DFT results

Formula & Space group & System & Method & Remark & Net magnetic moment [μB per atom] & experimental value \\
\hline
Ca1 Cr1 F6 & R$\bar{3}$m & on the lattice of SrCrF6 & PBEsol+SOC & - & 0.25 & - \\
Mn1 Pd2 & Immm & - & HSE06 & not the ground state & 1.62 & - \\
Au1 Ni1 & P4/nmm & at 2 GPa & r²SCAN+rVV10 & - & 0.33 & - \\
Al1 Co1 Mn2 & F$\bar{4}$3m & +3% biaxial strain in the (110) plane, other dimensions held & r²SCAN+rVV10 & doubtful: the run may have ended in a false, metastable or unconverged electronic or spin state & 2.00 & unstrained Al1 Co1 Mn2 (F-43m): saturation moment per atom = 0.5 μB (polycrystal, 5 K, SQUID magnetometry) \\
Eu1 La1 Po2 & P4/mmm & +0.75% shear strain between [001] and [100] & TM & - & 1.76 & - \\
Co3 Fe2 Mn1 & P4/mmm & +2.4% biaxial strain in the (110) plane, other dimensions held & r²SCAN & - & 2.34 & - \\
L12-ordered Ni$_{3}$Co & - & - & AM05+SOC & - & 0.91 & Ni3Co (alloy, Fm-3m): saturation moment per atom = 0.9625 μB (magnetic induction) \\
Bi1 H4 Mo1 Sr4 & Cmmm & - & HSE06 & - & 0.50 & - \\
Fe2 Ga3 Ru1 & P4/mmm & - & AM05 & - & 0.29 & - \\
Nb3 Ni1 & Pm$\bar{3}$n & on the lattice of Nb3Pt & TM & - & 0.00 & - \\
MoTe3S8 & R-3m & - & HSE06 & - & 0.17 & - \\
PbRuTeO6 & P312 & +2% biaxial strain in the (0001) plane, other dimensions held & SOGGA & - & 0.22 & - \\
Mn2 Ni1 Pt9 & P$\bar{3}$m1 & - & HSE06 & - & 1.03 & - \\
TaFePtPd & I-4m2 & - & HSEsol & - & 0.54 & - \\
Ir1 Mn1 Ni1 V1 & Pmmm & -2% uniaxial strain along [100] & optB88-vdW & doubtful & 0.41 & - \\
NiGa$_{2}$S$_{4}$ (nickel gallium sulfide) & C2/m & - & PBEsol+U+SOC & - & 0.00 & - \\